L12 ScIn3: calculated and measured properties

Volume: calculated: LDA 21.19 Å³/atom; PBEsol 21.87 Å³/atom; MACE-MPA-0 (machine-learned potential) 23.33 Å³/atom | expt.: 22.18 Å³/atom (diffraction)
Lattice constant a: calculated: PBEsol 4.439 Å | expt.: 4.46 Å (diffraction)